Task: estimate the PBE+D3(BJ) result for Sn3S2Se4 [#12].
Answer: CBM effective mass 0.30 m₀

In the lab, Ga2O3 (alpha (corundum, rhombohedral), R-3c) shows an electron mass of 0.297 m_e (film, in the basal plane, infrared ellipsometry).
Task: estimate the PBEsol result for alpha-Ga2O3 [#167].
Answer: CBM effective mass 0.21 m₀

Q: What does PBE+D3(BJ) give for calcite-type ZnCO3?
A: The CBM effective mass is 0.69 m₀.

Task: estimate the SCAN result for a 2D sheet of ordered GaTe0.5Se0.5 [#186] (thickness 1 layer).
Answer: CBM effective mass 0.17 m₀

Task: estimate the r²SCAN result for Na6S5O [#157].
Answer: CBM effective mass 0.38 m₀

Task: estimate the rev-vdW-DF2 result for a 2D sheet of tungstenite (WS2) [#194] (3-layer).
Answer: CBM effective mass 0.58 m₀

Q: What does PBEsol give for AlZnScO4 [#160]?
A: The CBM effective mass is 0.40 m₀.

Q: What does r²SCAN give for Na2BiNbO6 [Fm-3m]?
A: The CBM effective mass is 0.27 m₀.

Task: estimate the PBEsol result for InB5N6 [#157].
Answer: CBM effective mass 0.95 m₀

Q: What does PBE give for AlInGa4P3As3 [P1]?
A: The CBM effective mass is 0.09 m₀.

Task: estimate the PBE result for Zn4TeSSe2 [#8].
Answer: CBM effective mass 0.10 m₀

Q: What does r2SCAN+rVV10 give for Cd3Mg4O7 [#12]?
A: The CBM effective mass is 0.27 m₀.

Q: What does r2SCAN+D3(BJ) give for Al8AsP3Sb4 [#119]?
A: The CBM effective mass is 0.24 m₀.

Task: estimate the PBE result for La2KRbTe4 [#12] (remark: doubtful).
Answer: CBM effective mass 0.63 m₀

Q: What does PBEsol give for NbTaLiNaO6 [#146] (remark: doubtful)?
A: The CBM effective mass is 2.20 m₀.

Task: estimate the r²SCAN result for HfZrBa2O6 [#123].
Answer: CBM effective mass 0.53 m₀

Q: What does PBE give for InAlSc4N6 [#6] (remark: doubtful)?
A: The CBM effective mass is 0.40 m₀.

Task: estimate the r²SCAN result for AgNaGeS3 [#4].
Answer: CBM effective mass 0.32 m₀

Q: What does PBE+D3(BJ) give for NaK3TeSO8 [#156]?
A: The CBM effective mass is 0.73 m₀.

Q: What does PBEsol give for B6P5N [P31m]?
A: The CBM effective mass is 0.33 m₀.

Q: What does r²SCAN give for Bi3Tl2KS6 [#12]?
A: The CBM effective mass is 0.23 m₀.

Task: estimate the GLLB-SC result for a 2D sheet of PtSnS4 [#12] (2-layer).
Answer: CBM effective mass 0.59 m₀

Q: What does PW91 give for AlGaSbAs [#8] (remark: doubtful)?
A: The CBM effective mass is 0.04 m₀.

Q: What does r²SCAN give for Pt3PdS4 [#69]?
A: The CBM effective mass is 0.80 m₀.

Task: estimate the RPBE result for Pb6S5Se [#12] (remark: doubtful).
Answer: CBM effective mass 0.14 m₀

Q: What does LDA give for Ga2InAlP3As [#6] (remark: doubtful)?
A: The CBM effective mass is 0.13 m₀.

Q: What does PBE give for LuKF4 [#166]?
A: The CBM effective mass is 0.54 m₀.

Q: What does r²SCAN give for SnGe3Te4 [Cm] (remark: doubtful)?
A: The CBM effective mass is 0.21 m₀.

Task: estimate the r²SCAN result for Ga6PN5 [#157].
Answer: CBM effective mass 0.17 m₀

Q: What does LDA give for a 2D sheet of As2Se3 [#14] (2-layer)?
A: The CBM effective mass is 1.02 m₀.

Task: estimate the PBE+D3(BJ) result for a 2D sheet of Bi2Sb2Se3Te3 [#8] (thickness 1 layer) (remark: doubtful).
Answer: CBM effective mass 0.11 m₀

Q: What does r2SCAN+rVV10 give for Sn3SSe5 [#157]?
A: The CBM effective mass is 0.34 m₀.